Compound; Symmetry; System; Method; Remark; Result; measured
ZnSiCl6; R-3; -; WC; doubtful; directionally averaged hole effective mass (harmonic mean) 2.167 m0; -
ordered Zr0.5Ti0.5O2; P2_1/m; under 9 GPa pressure; LDA; -; electron effective mass 1.45 m0; -
Rb2CoNiF6; P4/mmm; -; PBE+U; -; "a 4.159 angstrom; lattice parameter c 8.315 angstrom"; -
BiPb; C2/m; (001) biaxial strain, ε = +0.8%; PBE; -; relative change in the (001) interplanar spacing -1.446 %; -
InS; -; freestanding sheet, isotropic in-plane strain of +1.5%; r2SCAN; -; E_vac − E_CBM 4.42 eV; -
AuBiCu3In; P-6m2; -; PBE; -; E_form 0.20 eV atom⁻¹; -
Ge2InSbTe5; P3m1; ordered P3m1 structure with 40% unlike-atom pairs; PET-OMat-S (machine-learned potential); doubtful: it includes the strain energy of another functional's geometry; relative energy vs. the P3m1 ordering with 20% heteroatomic pairs -2.154 meV per atom; -
CNV2; R-3m; -; PBEsol; -; "electronic density of states near the Fermi level (within about 0.2 eV) 0.563 states/eV per atom; average Fermi velocity 3.794 10⁵ m/s"; -
ordered Si0.75Ge0.25O2; R-3; (0001) biaxial strain, ε = +1.5%; HSE06@PBE; -; theoretical min. direct gap 4.152 eV; -
theta-NTa; P-6m2; +0.8% axial strain in the [1-100] direction; MACE-MPA-0 (machine-learned potential); -; "strain energy Es 1.133 meV per atom; uniaxial stress (tension positive) 4.212 GPa"; -
zinc-blende AlAs; F-43m; (001) biaxial strain, ε = +0.75%; PET-OMat-S (machine-learned potential); -; "strain energy Es 0.803 meV per atom; average in-plane stress (tensile positive) 0.754 GPa"; -
N7Nb6Ta; P-6m2; (0001) biaxial strain, ε = -2.4%; PBE; -; "strain energy Es 30.48 meV per atom; average in-plane stress (tensile positive) -19.10 GPa"; -
Mo2ScV; P2/m; (010) biaxial strain, ε = +3%; LDA; -; theoretical band-gap energy 0.00 eV; -
ordered In0.8Al0.2Sb; Imm2; -; PBEsol; -; theoretical band-gap energy 0.00 eV; -
BGaNSb; R3m; -; PBEsol; -; volume 15.0 Å3/atom; -
InN4V3; Pm-3m; -; r2SCAN; "not the ground state; doubtful"; E_form -0.63 eV atom⁻¹; -
LiNbO3-type MnO3Ti; -; -; PBEsol; not the ground state; net spin moment 1.00 Bohr magnetons per atom; -
CdMgO3Zn; P3m1; (11-20) biaxial strain, ε = +1%; PBEsol; doubtful; "average ε∞ 5.143; polarization-averaged long-wavelength refractive index 2.268"; -
C6Ta5Zr; P-3m1; +1% axial strain in the [11-20] direction; r2SCAN; -; volume 11.4 Å3/atom; -
NiSn2Zn; P-3m1; under 7.5 GPa pressure; PBE; -; "electronic density of states near the Fermi level (within about 0.2 eV) 0.348 states/eV per atom; average Fermi velocity 9.498 10⁵ m/s"; -
Ac2GeZn; Fm-3m; -; PBEsol; -; E_form -0.42 eV atom⁻¹; -
ordered CuAlS0.5Se1.5; C2; -; LDA; -; volume 20.0 Å3/atom; -
ordered Hf0.5Zr0.5GeO4; P2; -; PBE; -; volume 12.9 Å3/atom; -
MoPtS4; P2/m; under 0.5 GPa pressure; rev-vdW-DF2; -; "a 5.192 angstrom; unit-cell parameter b 3.399 angstrom; lattice parameter c 6.234 angstrom; mass per unit volume 6.330 g/cc; mean distance to the closest neighbouring atom 2.413 angstrom; minimum distance from Mo to its nearest neighbors 2.404 angstrom"; -
O5SnW; Cc; -3% strain along [010], no Poisson relaxation; PBEsol; doubtful; directionally averaged hole effective mass (harmonic mean) 7.070 m0; -
AlB2-type B2Mg; -; -; MACE-MPA-0 (machine-learned potential); -; "G_VRH 113.1 GPa; E_VRH 274.7 GPa; elastic tensor component C11 395.9 GPa; elastic tensor component C12 90.70 GPa; elastic tensor component C13 39.48 GPa; elastic tensor component C33 326.9 GPa"; shear modulus 115.6 GPa (polycrystal, 295 K, resonant ultrasound spectroscopy), Young's modulus 273.5 GPa (ceramic, resonant ultrasound spectroscopy)
CoNi2Pt; P2/m; -; EAM (force field); -; softest optical mode frequency at q = 0 (negative if unstable) 98.46 1/cm; -
Li5CoF8; R-3m; -; PBE+U; -; E_form -2.93 eV atom⁻¹; -
ordered Ta0.5Nb0.5As0.5P0.5; Imm2; (100) biaxial strain, ε = +0.5%; PBEsol; -; volume 16.5 Å3/atom; -
CoNiO4Pd2; C2/m; -; HSE06; -; net spin moment 0.19 Bohr magnetons per atom; -
Ag2AlAsCo2; P3m1; +4.5% axial strain in the [0001] direction; PBE; -; "electronic density of states near the Fermi level (within about 0.2 eV) 0.681 states/eV per atom; maximum spin magnetic moment on a single atom 0.000 μ_B; strain energy Es 4.870 meV per atom; uniaxial stress (tension positive) 2.300 GPa"; -
Ba2Sb; I4/mmm; [110], [001] shear strain component = +1.8%; r2SCAN+rVV10; -; electronic density of states near the Fermi level (within about 0.2 eV) 0.482 states/eV per atom; -